DFT results

| crystal | symmetry | experimental value | functional | result |
|---|---|---|---|---|
| α-cristobalite germanium dioxide | - | - | LDA | elastic constant C33 55.43 GPa; elastic constant C44 49.37 GPa |
| BN (boron nitride) | #187 | BN (cubic, F-43m): Poisson's ratio = 0.15 | LDA | elastic constant C33 29.33 GPa; elastic constant C44 6.00 GPa; VRH Poisson's ratio 0.222 |
| CdZn5S6 | #156 | - | r2SCAN | elastic constant C33 145.6 GPa; elastic constant C44 24.88 GPa |
| wurtzite cadmium selenide | - | C33 = 83.6 GPa (single crystal, 298 K), C44 = 13 GPa (hexagonal, 298 K, ultrasound), Poisson's ratio = 0.37, longitudinal speed of sound = 3.68 km/s (polycrystal, 295 K, ultrasonic pulse-echo), transverse speed of sound = 1.622 km/s (polycrystal, 295 K, ultrasonic pulse-echo), Debye temperature = 181 K | PBEsol | elastic constant C33 82.18 GPa; elastic constant C44 12.68 GPa; VRH Poisson's ratio 0.370; longitudinal wave speed cL in a polycrystal 3.574 km/s; transverse acoustic velocity vT in polycrystalline form 1.623 km/s; elastic Debye temperature θD 178.8 K |